Computed values

crystal; space group; case; theory; remark; result; expt.
OBr2; I41/amd; -; r2SCAN+D3(BJ); -; "density 4.081 g/cm³; lattice constant a 7.884 Å; lattice constant c 9.207 Å"; -
Nb7Au intermetallic; P4/mmm, No. 123; -; r2SCAN+SOC; -; density of states within about 0.2 eV of the Fermi level 0.847 states/eV per atom; -
CsZn4P2As; P4/mmm, No. 123; -; DFT-PBEsol; without LO-TO splitting; highest zone-center phonon 308 cm-1; -
Na6In2As3P; Cm, No. 8; -; DFT-r2SCAN; -; formation energy -0.54 eV/atom; -
Mg6Al2N; Fm-3m; -; DFT-HSE06; -; lowest optical phonon at the zone centre (negative if imaginary) 114.1 cm⁻¹; -
fergusonite LuNbO4; C2/c; +2.4% uniaxial strain along [100]; DFT-PBEsol; -; "lowest optical phonon at the zone centre (negative if imaginary) 107.9 cm⁻¹; mean electronic relative permittivity 5.045; long-wavelength refractive index (mean over directions) 2.246"; -
cadmium tin selenide Cd3SnSe4; I-42m, No. 121; -; DFT (LDA); -; lowest optical phonon at the zone centre (negative if imaginary) 30.09 cm⁻¹; -
Al5P3As2; Imm2; -; PET-OMAD-S (machine-learned potential); -; "shear modulus (Hill average) 39.50 GPa; Young's modulus (Hill average) 101.2 GPa; Poisson's ratio (Hill average) 0.281; Vickers hardness (empirical estimate) 5.964 GPa; longitudinal speed of sound in a polycrystal 6.649 km/s; transverse speed of sound in a polycrystal 3.669 km/s"; -
CaMgTl2BrCl5; P1, No. 1; -; DFT-HSE06; doubtful: it includes the strain energy of another functional's geometry; energy of mixing from CaMgTl2Cl6 and CaMgTl2Br6 in the R-3 structure -1.393 meV/atom; -
LN-type zinc metatitanate; -; uniaxially strained by -4.5% along [0001], zero transverse strain; DFT-r2SCAN; -; static dielectric constant 35.3; unstrained ZnTiO3 (R-3): static permittivity 20 (at 1 MHz)
Hg4TeSe3; P-43m, No. 215; -; DFT-HSE06; -; volume 31.0 Å³/atom; -
Ba2LaBiO6; C2/m; -; DD-RSH-CAM; -; calculated smallest direct gap 4.943 eV; band gap 1.6 eV (optical absorption)
indium aluminum antimonide In5Al2Sb7; I-4m2, No. 119; -; PET-OMat-S (machine-learned potential); -; "shear modulus (Hill average) 19.67 GPa; Young's modulus (Hill average) 50.66 GPa; elastic constant C11 69.82 GPa; elastic constant C12 17.74 GPa; elastic constant C13 31.40 GPa; elastic constant C33 57.22 GPa"; -
Pt2AgAu intermetallic; P2/m, No. 10; -; PET-MAD-S 1.6 (machine-learned potential); -; volume 16.2 Å³/atom; -
tantalum niobium vanadium nitride TaNbV2N4; Pmm2, No. 25; -; MACE-MPA-0 (machine-learned potential); -; formation energy -0.95 eV/atom; -
Ga4Te3Se; P3m1, No. 156; at 1.5 gigapascals; r2SCAN+D3(BJ); without LO-TO splitting; highest zone-center phonon 301 cm-1; -
LaZr3 intermetallic; P4/mmm, No. 123; -; DFT-r2SCAN; -; resistivity times mean free path, ρλ (along c) 14.80 10⁻¹⁶ Ω m²; -
cesium rubidium thallium fluoride Cs2RbTlF4; P2/m, No. 10; -; DFT-r2SCAN; doubtful; hole mass (harmonic mean over directions) 1.666 m_e; -
ZnSe (zinc selenide); -; at 1 gigapascals; DFT (LDA); -; calculated smallest direct gap 1.305 eV; ZnSe (zincblende, F-43m) at ambient pressure: band gap 2.67 eV
Hf2ZrAl intermetallic; P4/mmm, No. 123; -; DFT-r2SCAN; -; "density of states within about 0.2 eV of the Fermi level 0.770 states/eV per atom; mean Fermi velocity 2.816 10⁵ m/s; Drude plasma energy (mean over directions) 3.682 eV; Drude plasma energy (in the basal plane) 3.593 eV; Drude plasma energy (along c) 3.855 eV; resistivity times mean free path, ρλ (mean over directions) 14.11 10⁻¹⁶ Ω m²"; -
Zr3TiN4O2; Cm, No. 8; -; MACE-MPA-0 (machine-learned potential); -; "shear modulus (Hill average) 72.38 GPa; Young's modulus (Hill average) 188.3 GPa; highest zone-centre vibration of the computed cell 622.1 cm⁻¹; Poisson's ratio (Hill average) 0.301; longitudinal speed of sound in a polycrystal 7.091 km/s; transverse speed of sound in a polycrystal 3.784 km/s"; -
TaCu2In; Fm-3m; +3% biaxial strain in the (110) plane; DFT-r2SCAN; -; lowest optical phonon at the zone centre (negative if imaginary) 106.8 cm⁻¹; -
HgI (mercurous iodide); I4/mmm, No. 139; -; HSE06+D3; -; calculated smallest direct gap 2.761 eV; -
CsLiCu2Br4; I222; -; DFT (LDA); doubtful: it includes the strain energy of another functional's geometry; formation energy -1.14 eV/atom; -
NaLiAu2F8; C2/m; +3.6% biaxial strain in the (001) plane; TASK; -; calculated smallest direct gap 3.086 eV; -
yttrium rhodium antimonide Y2Rh2Sb; Immm, No. 71; -; DFT-PBEsol; without LO-TO splitting; highest zone-center phonon 200 cm-1; -
Si2Te; Cmcm, No. 63; at 2 gigapascals; rVV10; -; density of states within about 0.2 eV of the Fermi level 0.208 states/eV per atom; -
tin silicide SnSi3; P3m1, No. 156; uniaxial strain ε = -1% along [0001]; MS2; -; volume 23.2 Å³/atom; -
CsK2ScP2O8; P-3m1, No. 164; uniaxial strain ε = -1.2% along [11-20]; DFT-r2SCAN; -; volume 14.7 Å³/atom; unstrained CsK2ScP2O8 (P-3m1): volume 14.72 Å³/atom (293 K, diffraction)
BaSrAg2P2; P-3m1; -; PET-OMAD-S (machine-learned potential); -; volume 23.8 Å³/atom; -
Sn2Si2Ge; R3m, No. 160; uniaxial strain ε = -1.6% along [0001]; DFT-r2SCAN; -; "density of states within about 0.2 eV of the Fermi level 0.029 states/eV per atom; energy relative to the unstrained cell 2.747 meV/atom; uniaxial stress, positive in tension -2.098 GPa"; -
ScLiZnAl intermetallic; F-43m, No. 216; -; DFT-PBEsol; -; "density of states within about 0.2 eV of the Fermi level 0.381 states/eV per atom; mean Fermi velocity 5.740 10⁵ m/s; shear modulus (Hill average) 49.72 GPa; Young's modulus (Hill average) 121.8 GPa; elastic constant C11 116.0 GPa; elastic constant C12 52.83 GPa"; -